Q: What does PET-OMat-S (machine-learned potential) give for Li2InGaSe2Te2 [C2]?
A: The volume per atom is 28.8 Å³/atom.

Task: estimate the MACE-MPA-0 (machine-learned potential) result for LiInTe$_{2}$ (lithium indium telluride) [P$\bar{3}$m1, trigonal].
Answer: volume per atom 27.3 Å³/atom

Task: estimate the DFT (PBEsol) result for Na$_{2}$Al$_{2}$OSe$_{3}$ [C2, monoclinic].
Answer: volume per atom 21.8 Å³/atom

Task: estimate the HSE06 hybrid DFT result for ZrTiAu [I4mm].
Answer: volume per atom 19.0 Å³/atom

Task: estimate the HSE06 hybrid DFT result for W$_{2}$TaSi$_{2}$C$_{5}$ [P3m1, trigonal].
Answer: volume per atom 12.0 Å³/atom

Q: What does r2SCANh give for BeHg$_{4}$S$_{5}$ (beryllium mercury sulfide) [I$\bar{4}$, tetragonal]?
A: The volume per atom is 22.9 Å³/atom.

Task: estimate the DFT (PBEsol) result for Ir$_{2}$AlSi (iridium aluminum silicide) [Fm$\bar{3}$m, cubic].
Answer: volume per atom 13.3 Å³/atom

Q: What does AM05 give for CaSiAs$_{2}$ [I$\bar{4}$2d, tetragonal]?
A: The volume per atom is 23.6 Å³/atom.

Q: What does rev-vdW-DF2 give for Nb$_{3}$CN$_{2}$ [Amm2, orthorhombic]?
A: The volume per atom is 11.7 Å³/atom.

Task: estimate the r2SCAN meta-GGA result for intermetallic Co$_{2}$RhAl$_{3}$ [P4/mmm, tetragonal].
Answer: volume per atom 12.0 Å³/atom

Q: What does DFT (PBEsol) give for Mn$_{2}$B$_{2}$Si [Cmmm, orthorhombic] (biaxially strained by -2.4% in the (001) plane)?
A: The volume per atom is 8.1 Å³/atom.

Q: What does PET-OMat-S (machine-learned potential) give for Cu$_{2}$ZnGeTe$_{4}$ [I$\bar{4}$, tetragonal]?
A: The volume per atom is 28.0 Å³/atom.

Task: estimate the DFT-LDA result for NbRuIrCu [Pmmm].
Answer: volume per atom 13.7 Å³/atom

Task: estimate the r2SCAN+D3(BJ)-ATM result for Sr3CaSn2O8 [Pm].
Answer: volume per atom 14.3 Å³/atom

Task: estimate the DFT (PBEsol) result for NiSi (nickel silicide) [P4/nmm, tetragonal].
Answer: volume per atom 11.3 Å³/atom
Experiment gives NiSi (Pnma) a volume of 12.10 Å³/atom (diffraction).

Q: What does PET-OMAD-S (machine-learned potential) give for intermetallic MgGaAl [Imma, orthorhombic]?
A: The volume per atom is 18.4 Å³/atom.

Task: estimate the DFT (PBEsol) result for BaAs$_{2}$N [C2/m, monoclinic].
Answer: volume per atom 22.4 Å³/atom

Q: What does HSE06 hybrid DFT give for HfTaGe4 [C2/m]?
A: The volume per atom is 17.0 Å³/atom.

Q: What does PET-MAD-S 1.6 (machine-learned potential) give for TaRh [Cmcm]?
A: The volume per atom is 15.9 Å³/atom.

Q: What does MS-B86bl give for AgAlSiSe$_{4}$ [I$\bar{4}$, tetragonal] (-1% strain applied along the [001] axis)?
A: The volume per atom is 25.4 Å³/atom.

Q: What does r2SCAN meta-GGA give for Mg3BN3 [P4/mmm] (+1% biaxial strain in the (001) plane)?
A: The volume per atom is 10.8 Å³/atom.
Experimentally, unstrained Mg3BN3 (P63/mmc) has a volume of 12.46 Å³/atom (diffraction).

Q: What does PET-OMat-S+D3(BJ) (machine-learned potential) give for CsRb2KS2 [P-4m2] (+1.2% uniaxial strain along [100])?
A: The volume per atom is 38.6 Å³/atom.

Task: estimate the PET-OMat-S (machine-learned potential) result for Li2CuP [F-43m].
Answer: volume per atom 12.0 Å³/atom
In experiments on Li2CuP (P-3m1), the volume is 13.68 Å³/atom (diffraction).

Q: What does PET-OMat-S (machine-learned potential) give for 2H-SiGe?
A: The volume per atom is 22.0 Å³/atom.

Task: estimate the DFT (PBEsol) result for CrPd4Au [Pmmm].
Answer: volume per atom 14.7 Å³/atom

Task: estimate the r2SCAN meta-GGA result for HfGeO$_{4}$ [Cmmm, orthorhombic] (biaxially strained by +2% in the (001) plane).
Answer: volume per atom 11.2 Å³/atom
In the lab, unstrained HfGeO4 (I41/a) shows a volume of 10.34 Å³/atom (diffraction).

Q: What does HSE06 hybrid DFT give for Sr$_{4}$SiGeO$_{8}$ [F222, orthorhombic]?
A: The volume per atom is 15.6 Å³/atom.

Task: estimate the r2SCAN meta-GGA result for intermetallic CoCu$_{2}$In$_{2}$ [P3m1, trigonal] (external pressure of 16 GPa) (remark: doubtful).
Answer: volume per atom 14.6 Å³/atom

Q: What does Stillinger-Weber (force field) give for wurtzite CdS [P63mc] (-1.5% uniaxial strain along [1-100])?
A: The volume per atom is 24.6 Å³/atom.
When unstrained CdS (P63mc) is measured, the volume is 25.12 Å³/atom (diffraction).

Q: What does HSEsol+SOC give for Ta$_{4}$AlGe (tantalum aluminum germanide) [I422, tetragonal]?
A: The volume per atom is 16.5 Å³/atom.

Q: What does DFT (PBEsol) give for FeAs$_{2}$ (iron arsenide) [Pnnm, orthorhombic]?
A: The volume per atom is 14.7 Å³/atom.
As measured, FeAs2 (Pnnm) has a volume of 15.19 Å³/atom (diffraction).

Task: estimate the PET-MAD-S 1.6 (machine-learned potential) result for intermetallic Nb$_{3}$MoRu$_{2}$ [Cmmm, orthorhombic] (biaxially strained by +1.5% in the (001) plane).
Answer: volume per atom 16.5 Å³/atom